Simulation summary

orthorhombic In1 O4 V1 (Cmmm)
functional: DFT-PBE
mean atomic volume: 11.6 Å3/atom
experimental value: In1 O4 V1 (Cmcm): volume = 13.53 Å³/atom (diffraction)

HfSnZr2Te8, sheet
functional: DFT-PBEsol
remark: doubtful: it includes the strain energy of another functional's geometry
formation enthalpy: -0.58 eV/atom

W2TeO9 (Cmmm)
functional: DFT-PBE
remark: doubtful
hole conductivity effective mass (directional harmonic mean): 1.696 mₑ

hexagonal B5 N6 Sc1 (P-62m), in the AlB₅N₆ lattice
functional: revTPSS
m_e*: 0.68 mₑ

monoclinic Pb6 S5 Se1 (C2/m), under 8 GPa pressure
functional: DFT-PBEsol
lattice parameter a: 12.78 Å
lattice parameter b: 5.720 Å
c: 8.102 Å
volumetric mass density: 8.767 g cm⁻³
mean distance to the closest neighbouring atom: 2.840 Å
d_min(Se–first shell): 2.860 Å

GaAl3N4 (Pm)
functional: DFT-r2SCAN
lattice parameter a: 5.038 Å
lattice parameter b: 3.125 Å
c: 5.410 Å
volumetric mass density: 4.029 g cm⁻³
mean distance to the closest neighbouring atom: 1.894 Å
conventional-cell β: 90.04 deg

trigonal Al3 B5 N8 (P3m1), under 3 GPa pressure
functional: DFT-r2SCAN
theoretical E_g: 0.00 eV

orthorhombic Cr1 O2 S2 V1 (Cmmm)
functional: MACE-MPA-0 (machine-learned potential)
softest optical mode frequency at q = 0 (negative if unstable): -53.52 1/cm

rhombohedral Cd2 Pb2 Se5 Sn1 (R3m)
functional: PET-OMAD-S (machine-learned potential)
elastic constant C44: 32.41 GPa
ν_H: 0.320
aggregate compressional wave velocity V_P: 3.347 km s⁻¹
S-wave velocity of the polycrystalline material: 1.720 km s⁻¹
Debye temperature from elastic wave velocities: 195.1 K

WSSe, sheet, -0.8% biaxial strain in its plane
functional: DFT-PBEsol
remark: doubtful
E_vac − E_VBM: 5.76 eV

rhombohedral O3 V2 (R-3m)
functional: DFT-PBEsol
lattice parameter a: 6.019 Å
c: 8.663 Å
volumetric mass density: 2.747 g cm⁻³
mean distance to the closest neighbouring atom: 1.761 Å
experimental value: O3 V2 (R-3c): density = 4.87 g/cm³ (293 K)

cubic Hf1 O6 Sn1 Sr2 (Fm-3m)
functional: MACE-MPA-0 (machine-learned potential)
formation enthalpy: -2.95 eV/atom